First-principles data

Compound; Space group; Case; expt.; Method; Volume per atom [Å^3/atom]
C15 ZrZn2; -; -; volume = 16.86 Å³/atom (diffraction); r2SCAN meta-GGA; 16
half-Heusler ScNiSb; F-43m; +2.25% biaxial strain in the (001) plane; -; PET-OMAD-S+D3(BJ) (machine-learned potential); 18
SnZnS2; P-4m2; -; -; DFT (PBEsol); 25
copper aluminum dioxide; R-3m; -; volume = 10.04 Å³/atom (diffraction); PET-OMAD-S (machine-learned potential); 9